Calculated properties

[DFT (PBEsol)] KLiZnSe2 (space group I-4m2): calculated lowest direct bandgap = 1.845 eV
[r2SCAN meta-GGA] AuInS2 (space group #166), -1% axial strain in the [0001] direction: calculated lowest direct bandgap = 1.576 eV
[HSE06 hybrid DFT] NaSbSe3 (space group #12): calculated lowest direct bandgap = 1.888 eV
[GLLB-SC] NaYRuH6 (space group #216), under biaxial strain of -0.8% in the (111) plane: calculated lowest direct bandgap = 4.754 eV
[DFT-LDA] LiC2N3 (space group #63): calculated lowest direct bandgap = 3.881 eV
[DFT-LDA] CdCN2 (space group #166), [11-20], [1-100] shear strain component = +3.6%: calculated lowest direct bandgap = 2.409 eV
[DD-r²SCANH] InNbO4 (space group P21212): calculated lowest direct bandgap = 4.344 eV
[MS2] LiTaRuGe (space group #216): calculated lowest direct bandgap = 1.682 eV
[GW (G0W0@HSE06)] MgZn2S2Se (space group P3m1), on the lattice of CdZn2S2Se: calculated lowest direct bandgap = 3.282 eV
[HISS] Pb4SnS4Se (space group #166), under biaxial strain of +2% in the (0001) plane: calculated lowest direct bandgap = 0.770 eV, strain energy = 5.715 meV atom⁻¹, average in-plane normal stress (+ tensile, − compressive) = 1.713 GPa
[DD-r²SCANH] Mg2SnS3O (space group #8), [001], [010] shear strain component = +1.8%: calculated lowest direct bandgap = 1.983 eV
[evGW0@r²SCAN] LiCa2PSe (space group #123), -4.5% biaxial strain in (001), no Poisson relaxation: calculated lowest direct bandgap = 2.853 eV
[DFT (PBEsol)] Cd5OSe4 (space group #119): calculated lowest direct bandgap = 0.247 eV
[DFT-LDA] Ag2Sc2S3Se (space group C2): calculated lowest direct bandgap = 1.967 eV
[HSE06 hybrid DFT] ordered In0.4Al0.6As (space group #44): calculated lowest direct bandgap = 1.749 eV
[optB88-vdW] TiSn2S3Se3 (space group #156): calculated lowest direct bandgap = 0.393 eV
[GLLB-SC] ordered AlP0.5Sb0.5 (space group #26), under biaxial strain of +1% in the (001) plane: calculated lowest direct bandgap = 1.687 eV
[revPBE0] Sc2In2Ga3N7 (space group #160), constrained to the Sc2In2Al3N7 lattice: calculated lowest direct bandgap = 2.978 eV
[PBE0] CsAgLi2Sn2S4 (space group #8): calculated lowest direct bandgap = 3.297 eV
[GLLB-SC] CuZn2GaTe4 (space group #121), +1.6% biaxial strain in (100), no Poisson relaxation: calculated lowest direct bandgap = 1.155 eV
[optB86b-vdW] Mg2CdHg4S7 (space group #160), under biaxial strain of +1% in the (0001) plane: calculated lowest direct bandgap = 0.151 eV
[B1WC] SbNO (space group #9): calculated lowest direct bandgap = 2.987 eV
[LC-ωPBE] δ-TaNO, -4.5% biaxial strain in (001), no Poisson relaxation: calculated lowest direct bandgap = 8.486 eV, strain energy = 121.0 meV atom⁻¹, average in-plane normal stress (+ tensile, − compressive) = -35.73 GPa; vs observed: unstrained TaNO (C2/m): smallest direct gap = 2.59 eV (powder, optical)
[DD-PBE0] SrSnN2 (space group #122): calculated lowest direct bandgap = 2.396 eV
[evGW0@r²SCAN] ordered Mg0.5Zn0.5Se (space group #51): calculated lowest direct bandgap = 3.173 eV
[GW (G0W0@r²SCAN)] ZrSn2S3Se3 (space group #156): calculated lowest direct bandgap = 1.667 eV
[DFT-LDA] GeAsSe (space group #52), +3% biaxial strain in (001), no Poisson relaxation: calculated lowest direct bandgap = 1.271 eV
[HSE12] monoclinic HfO2 (space group #14), +3% axial strain along [001] at fixed cross-section: calculated lowest direct bandgap = 6.276 eV; vs observed: unstrained HfO2 (monoclinic, P21/c): smallest direct gap = 5.61 eV (powder, 300 K, diffuse reflectance)
[HISS+SOC] HfMoS4 (space group Pm) (remark: doubtful): calculated lowest direct bandgap = 0.574 eV
[DFT (PBEsol)] CuIn4AlTe8 (space group #111): calculated lowest direct bandgap = 0.345 eV
[TASK] B2PSb (space group #160): calculated lowest direct bandgap = 1.762 eV
[r²SCANh] Li4SrSb2 (space group #166): calculated lowest direct bandgap = 2.384 eV